First-principles data

Compound, Space group, Case, Method, Remark, Result, lab value
monoclinic Ra2SrAl2As4, C2/m, in the Ba2SrAl2As4 lattice, DFT-r2SCAN, -, calculated lowest direct band-gap energy E_dir 0.622 eV, -
tetragonal CaAuMg3, I4mm, -, SOGGA, -, electronic density of states near the Fermi level (within about 0.2 eV) 0.568 states/eV per atom, -
tetragonal Pd5Ni4, I4/mmm, -, DFT-r2SCAN, -, calculated Eg 0.00 eV, -
triclinic C20H16Br2, P-1, at p = 1.5 GPa, vdW-DF2, doubtful, mh* (harmonic average over directions) 3.402 m₀, -
rhombohedral strontium fluorosilicate (SrSiF6), R-3, in the SrGeF6 lattice, DFT-r2SCAN, doubtful: it relaxed to a cell whose proportions differ from the given one's by over 8%, calculated lowest direct band-gap energy E_dir 8.321 eV, -
trigonal lithium hexafluorohafnate (Li2HfF6), P-31m, at p = 6 GPa, DFT-r2SCAN, -, lowest zone-center optical phonon frequency (negative if imaginary) 146.1 cm⁻¹; direction-averaged optical dielectric constant 2.288; isotropically averaged refractive index n(λ → ∞) 1.512; extraordinary minus ordinary refractive index 0.004, -
monoclinic C6H8N2O2Se, P2_1/c, in the C6H8N2O2S lattice, rVV10, -, mh* (harmonic average over directions) 3.962 m₀, -
tetragonal MgCuO2, I4mm, -, r²SCAN+D3(BJ), doubtful, E_f -1.59 eV per atom, -
rhombohedral Pt3Tl2SeS, R3m, -, MACE-MPA-0 (machine-learned potential), doubtful: it relaxed to a cell whose proportions differ from the given one's by over 8%, C44 9.34 GPa; Poisson's ratio from the Hill-averaged bulk and shear moduli 0.403; polycrystalline P-wave velocity 1.481 km/s; transverse acoustic velocity vT in polycrystalline form 0.598 km/s; Debye temperature derived from elastic moduli 70.29 K, -
tetragonal Pt4AuCu5, P4/mmm, -, EAM (force field), without LO-TO splitting, highest phonon wavenumber at q = 0 (without LO–TO splitting) 235 cm⁻¹, -
Mg2GaVO6, R3, -, DFT-r2SCAN, -, volume 9.9 Å3/atom, -
rhombohedral Zr3TaSe8, R-3m, -, DFT (LDA), doubtful: it includes the strain energy of another functional's geometry, E_f -1.15 eV per atom, -
hexagonal MoClI3, P6_3mc, -, PBEsol+SOC, -, total magnetic moment per atom 0.40 μB/atom, -
trigonal Zr2HfS2Se4, P3m1, "+1.5% (0001) biaxial strain, out-of-plane dimension fixed", DFT-HSE06, -, calculated lowest direct band-gap energy E_dir 1.812 eV; median energy of optical transitions 4.703 eV, -
tetragonal strontium orthoplumbate (Sr2PbO4), I4/mmm, -, DFT-r2SCAN, -, calculated Eg 1.83 eV, "Sr2PbO4 (Pbam): optical gap 1.75 eV (roughly, at room temperature, by diffuse reflectance, on a powder)"
Kr, Fm-3m, -, vdW-DF3-opt1, -, Hill shear modulus 2.70 GPa; Hill Young's modulus EH 6.82 GPa; C11 6.80 GPa; C12 3.83 GPa; C44 4.03 GPa, -